Simulation summary

formula & symmetry & system & theory & calculated smallest direct gap [eV] & experimental value \\
\hline
CuNbF$_{6}$ & Fm$\bar{3}$m, no. 225 & - & LDA & 0.631 & - \\
alpha-cristobalite GeO2 & P41212 & +3% biaxial strain in the (110) plane & PBE0 & 6.191 & unstrained GeO2 (rutile, P42/mnm): band gap 4.68 eV \\
SrHfO3 & Cmcm & - & LDA & 3.137 & SrHfO3 (Pnma): band gap 6.1 eV (film, spectroscopic ellipsometry) \\
Cs2NaYCl6 & Fm-3m & - & HSE06 & 6.596 & - \\